Simulation summary

| Crystal | Symmetry | System | Functional | Result | measured |
|---|---|---|---|---|---|
| Li₂UN₂ | P3̄m1 | neutral vacancy on the uranium sublattice (VU), cell size N_atoms = 30 | r²SCAN | density of states N(E) averaged over approximately E_F ± 0.4 eV 0.283 states/eV per atom; spin polarization near E_F 97.96 %; total magnetization of the cell 6 μ_B; maximum site-projected spin moment 1.761 μ_B | - |
| Zr₂NbIn | P4/mmm | (110)-oriented surface, 9.9 Å slab | rMS-RPBEl | density of states N(E) averaged over approximately E_F ± 0.2 eV 1.298 states/eV per atom | - |
| AgAuSn | F-43m | - | r²SCAN | density of states N(E) averaged over approximately E_F ± 0.2 eV 0.361 states/eV per atom; average electron speed at the Fermi level 11.45 10⁵ m/s | - |
| NbNi₃ | Fmmm | - | PBEsol | volume per atom 11.9 Å³/atom | NbNi3 (Pmmn): volume = 12.44 Å³/atom (diffraction) |
| Zr3As2 | - | (001) film, about 10 Å thick, with Ta for the outermost Zr | HSE06 | density of states N(E) averaged over approximately E_F ± 0.2 eV 0.479 states/eV per atom | - |
| chalcopyrite ZnGeSb₂ | I4̄2d | tellurium on the antimony site (TeSb), 1-in-16 replacement | r²SCAN | substitution energy 0.27 eV | - |
| PbCd5S6 | Pm | neutral Cd vacancy (site 3 of 5), 24-atom cell, from the pure elements | r²SCAN | formation enthalpy 3.59 eV | - |
| Ta₂Ni₃ | P4/nmm | - | TM | density of states N(E) averaged over approximately E_F ± 0.2 eV 0.476 states/eV per atom | - |
| Rb₂ZnAsH | P2₁/m | - | HSE06 | theoretical band gap 2.23 eV | - |
| Sc₄SbP₂S | Cmmm | - | r²SCAN | density of states N(E) averaged over approximately E_F ± 0.4 eV 0.274 states/eV per atom; polycrystalline shear modulus in the Voigt-Reuss-Hill approximation 62.82 GPa; isotropic Young's modulus in the Voigt–Reuss–Hill (VRH) scheme 153.9 GPa; formation energy referenced to the Cmmm phases of Sc₄Sb₃S and Sc₄P₃S 59.31 meV/atom; Poisson's ratio ν_H in the Hill approximation 0.225; aggregate compressional wave velocity V_P 6.573 km/s | - |
| KCoCl3 | P63/mmc | (10-10) surface, 11.8 Å film | HSE06 | ionisation energy 6.71 eV | - |
| Rb₂LiCoCl₆ | P3̄m1 | (112̄0)-oriented surface, 6.8 Å slab | r²SCAN | ionisation energy 6.49 eV | - |